Computed values

Na3TeO3F3 [R3], at 12 GPa; RS-DDH; theoretical smallest direct gap: 7.411 eV
CaMg2Sb2 [P-3m1], +2% biaxial strain in the (0001) plane; DFT (PBEsol); theoretical smallest direct gap: 0.964 eV
tantalum pentoxide (Ta2O5) [Cmmm], +0.8% biaxial strain in the (010) plane; HSE06 hybrid DFT; theoretical smallest direct gap: 4.119 eV; vs expt.: unstrained Ta2O5 (Amm2): band gap 4.0 eV (powder, diffuse reflectance)
Cs3TeO3F3 [R3]; r2SCAN+D4; theoretical smallest direct gap: 3.692 eV
Rb2LiIrBr6 [P-3m1], +2.4% biaxial strain in the (11-20) plane; DFT (PBEsol); theoretical smallest direct gap: 1.681 eV
K5AuP2 [R-3m]; r2SCAN meta-GGA; theoretical smallest direct gap: 1.665 eV
BaAg2S2 [I4/mmm]; DFT (PBEsol); theoretical smallest direct gap: 1.042 eV
ScSeF [P4/nmm]; SCAN; theoretical smallest direct gap: 0.939 eV